Computed values

TiVRu2 (space group Fm-3m) by PBEsol → mean atomic volume 13.6 Å³ per atom
Ir₂NbGa (space group P6₃/mmc) by PBE → mean atomic volume 16.2 Å³ per atom
FeCr(BO₃)₂ (space group R32) by r2SCAN+rVV10 → mean atomic volume 8.7 Å³ per atom
Ba₂PaP₃ (space group C2/m) by r2SCAN+rVV10 → mean atomic volume 29.7 Å³ per atom
Hf4B2Te3 (space group R3m) by r2SCAN+rVV10 → mean atomic volume 20.7 Å³ per atom
sodium tetrafluoroferrate (NaFeF₄) (space group R-3) by r2SCAN+U → mean atomic volume 13.2 Å³ per atom [experiment: NaFeF4 (P21/c): volume = 12.99 Å³/atom (diffraction)]
CsRb₄I₅ (space group Pmma) by r2SCAN → mean atomic volume 62.0 Å³ per atom
CsLaS2 (space group R-3m) by r2SCAN+rVV10 → mean atomic volume 32.3 Å³ per atom
Na2TlVO4 (space group I-42m) by r2SCAN → mean atomic volume 15.4 Å³ per atom
CmTaO₄ (space group P2/c) by r2SCAN → mean atomic volume 13.1 Å³ per atom
CuNi₃O₄ (space group Cmmm) by r2SCAN → mean atomic volume 9.2 Å³ per atom
Sr₃Lu₂O₅Br₂ (space group I4/mmm) by HSE06 → mean atomic volume 19.4 Å³ per atom
NaFe₂O₃ (space group Pc) by r2SCAN+U → mean atomic volume 10.6 Å³ per atom [experiment: NaFe2O3 (P-3m1): volume = 10.42 Å³/atom (diffraction)]
Hf₂Re₃Ir (space group P6₃/mmc) by r2SCAN → mean atomic volume 16.9 Å³ per atom
Ni₇Os₆Be₁₆ (space group Fm-3m), ISPIN = 1 by r2SCAN → mean atomic volume 9.5 Å³ per atom
NaMg₂AlS₄ (space group Cm) by r2SCAN+rVV10 → mean atomic volume 17.4 Å³ per atom
Sc₂Pt₂Sn (space group P3m1) by r2SCAN → mean atomic volume 20.0 Å³ per atom
NaSbTe₂ (space group R-3m) by r2SCAN → mean atomic volume 31.7 Å³ per atom
tetragonal perovskite potassium chromium trifluoride by r2SCAN+U+rVV10 → mean atomic volume 14.4 Å³ per atom [experiment: volume = 14.69 Å³/atom (diffraction)]
LiRh₂AsO₆ (space group C2/m) by r2SCAN → mean atomic volume 11.2 Å³ per atom
SrAl2Se4 (space group Ama2) by r2SCAN+rVV10 → mean atomic volume 26.6 Å³ per atom
MnCl₂·2H₂O (space group C2/m) by r2SCAN+rVV10 → mean atomic volume 12.5 Å³ per atom [experiment: volume = 13.22 Å³/atom (diffraction)]
RbScF₄ (space group Cmc2₁) by r2SCAN → mean atomic volume 17.4 Å³ per atom
rubidium hexafluorophosphate (RbPF₆) (space group C2/c) by PBE → mean atomic volume 16.9 Å³ per atom